Calculated properties

K₂Si₄O₉ in P1̄, (111) slab | r²SCAN | specific surface energy 0.62 J m-2
TaPb₇Li₈K₈F₄₈ in C2 | PBE0 (remark: the magnetic order is undecided) | total magnetic moment per atom 0.01 Bohr magnetons per atom
tetragonal double perovskite GaSr₂SbO₆ | HSEsol | computed bandgap energy 3.54 eV; vs lab value: band gap 3.52 eV (powder, 295 K, diffuse reflectance)
FeCu₅O₈ in P1̄ | r2SCAN+U | computed bandgap energy 0.00 eV
Cu2ZnGeTe2Se2 in C2, (100) surface | r2SCAN+rVV10 | semilocal EA 4.49 eV | ionisation potential from a semi-local functional 4.61 eV
Cr₅W₄ in I4/mmm | DFT-LDA | shear modulus of elasticity 141 GPa | modulus of elasticity 368 GPa
Be₄CdTe₅ in I4̄ | derived from HSE06, and from the study of doping limits (r2SCAN+rVV10, against HSE06's band edges) | energy span from the hole-doping limit to the electron-doping limit 2.67 eV
BiZnPt in F4̄3m | r²SCAN | minimum anti-site pair energy 0.75 eV